[r²SCAN+U+rVV10] Fe2TeO6 in P21: largest atomic moment = 3.90 μB, magnetisation = 0.00 T, lead of parallel spins over the best other order = -144 meV per magnetic atom [experiment: Fe2TeO6 (P42/mnm): ordered moment 4.19 μB (for Fe, 4.2 K)]
[r²SCAN+U] PbFeF7 in C2/c: largest atomic moment = 4.08 μB, magnetisation = 0.00 T, lead of parallel spins over the best other order = -22.2 meV per magnetic atom
[HSE06] La2CuAlO6 in R-3: largest atomic moment = 1.13 μB, magnetisation = 0.00 T, lead of parallel spins over the best other order = -11 meV per magnetic atom
[r2SCAN] LiGdAl4 in F-43m: largest atomic moment = 7.24 μB, magnetisation = 0.00 T, size of the spin polarisation at Fermi level = 0.0 %, lead of parallel spins over the best other order = -6 meV per magnetic atom
[r2SCAN] Heusler Rh2MnGe in Fm-3m: largest atomic moment = 3.87 μB, magnetisation = 1.06 T, size of the spin polarisation at Fermi level = 83 %, lead of parallel spins over the best other order = 48 meV per magnetic atom [experiment: saturation moment per atom 1.155 μB (saturation magnetisation)]
[r²SCAN+U+rVV10] HgFeI4 in I-4: largest atomic moment = 3.59 μB, magnetisation = 0.00 T, lead of parallel spins over the best other order = -1 meV per magnetic atom
[r2SCAN] Ta3Ni6Si2 in Im-3m (remark: the magnetic order is undecided): largest atomic moment = 0.23 μB, magnetisation = 0.13 T, size of the spin polarisation at Fermi level = 4 %
[PBE] Lu5Ni13 in R-3m: largest atomic moment = 0.16 μB, magnetisation = 0.05 T, size of the spin polarisation at Fermi level = 31 %, lead of parallel spins over the best other order = 1 meV per magnetic atom